Simulation summary

compound, symmetry, system, functional, calculated electronic band gap [eV], experiment
orthorhombic ordered Mg0.5Zn0.5S0.25Te0.75, #25, -, DD-RSH-CAM, 2.5, -
trigonal MnCdZnO3, #164, in the unit cell of MgCdZnO3, PBEsol+DMFT, 1.6, -
InGa4N5, Imm2, -, PBEsol, 1.0, "InGa4N5 (alloy, P63mc): band gap = 2.66 eV (film, 45 nm, band-edge photoluminescence peak)"
orthorhombic Nb2Cu3, #71, in the unit cell of Nb2Pd3, r²SCAN, 0.0, -
rhombohedral VSn2S3Se3, #146, -, HSE06+D3(BJ), 0.0, -
tetragonal VRh2Sn, #139, -, HSE06, 0.0, -
Al3Te2Se, C2/m, -, PBEsol, 0.0, -
orthorhombic ordered ScZn0.25Cd0.75Sn, #44, -, vdW-DF-C09, 0.0, -
cubic ScZrRuRh, #216, -, r²SCAN, 0.0, -
rhombohedral CdTlPSe, #160, -, B3PW91, 0.6, -
Pb3ZnSn2S6, C2/m, -, HSE06, 0.9, -
tetragonal zinc diarsenide, #98, in the unit cell of CdAs2, M11, 4.7, unstrained ZnAs2 (P21/c): band gap = 0.92 eV
trigonal Sr2CdO3, #164, -, HSE06, 3.6, -
orthorhombic Cd3Zn2Al, #65, -, HSE06, 0.0, -
AgBrCl, P2/m, -, LDA, 0.0, -
Mg4Zn2S4TeSe, Cm, -, HSE06, 3.5, -